When Ba2ZnH6 [Fm-3m, No. 225] is calculated with DFT-r2SCAN, the theoretical electronic band gap is 2.18 eV. We ran DFT-r2SCAN on Sn6SiO8 [P6_3mc, No. 186] and found that its average volume per atom is 18.3 Å³/atom. In the lab, Sn6SiO8 (P63mc) shows a volume of 18.77 Å³/atom (diffraction). When Tl2CoO3 [P2_1, No. 4] is calculated with r2SCAN+U, the largest site-resolved magnetic moment is 2.47 μB, the magnetization is 0.00 T and the energy advantage of parallel spin alignment over the best alternative arrangement is -26 meV per magnetic atom. When RbAu3Se2 [P-3m1, No. 164] is calculated with r2SCAN+rVV10, the theoretical direct gap Eg^dir is 2.05 eV. When CaPt6B3 [P-3m1, No. 164] is calculated with DFT-r2SCAN, the magnetic moment per atom is 0.00 μB per atom. We ran GW (G₀W₀@r2SCAN) on CsNbCl6 [F-43m] (start: r²SCAN) and found that its theoretical electronic band gap is 4.59 eV. We ran DFT-r2SCAN on KV(SO4)2 [R-3, No. 148] and found that its magnetic moment per atom is 0.17 μB per atom. When CsSbBr6 [C2/c, No. 15] is calculated with DFT-r2SCAN, the heat of formation is -0.94 eV atom⁻¹. We ran r2SCAN+rVV10 with independent particles and HSE06's gap, at long wavelengths on TlCu2NbS4 [Ama2] (gap: HSE06, wavelength: 470, thickness: 500) and found that its zero-frequency IPA refractive index n(0) is 2.66 and its zero-frequency birefringence at the independent-particle level is 0.153. We ran DFT-r2SCAN on Cs2Cu4ClF11 [C2, No. 5] and found that its maximal altermagnetic spin-splitting energy is 0.52 eV, its average AM spin splitting is 0.180 eV and its energy of the lowest non-altermagnetic order relative to the lowest altermagnetic order is 13.1 meV per magnetic atom. We ran r2SCAN+U+rVV10 on NaTi2Cl6 [R3, No. 146] and found that its average volume per atom is 23.0 Å³/atom. We ran DFT-r2SCAN on Na2MgIn2S5 [R3m, No. 160] and found that its magnetic moment per atom is 0.00 μB per atom. We ran DFT-r2SCAN on Os4Pt4In2P [P4/mmm, No. 123] and found that its K0 is 245 GPa. When Ba10Tb6O15I8 [Pmmm, No. 47] is calculated with r2SCAN+rVV10, the heat of formation is -3.02 eV atom⁻¹. When LiOsO4 [C2/m, No. 12] is calculated with DFT-HSE06, the theoretical direct gap Eg^dir is 2.09 eV. When Ra2BaMoO6 [I4/m, No. 87] is calculated with DFT-r2SCAN, the average volume per atom is 17.4 Å³/atom.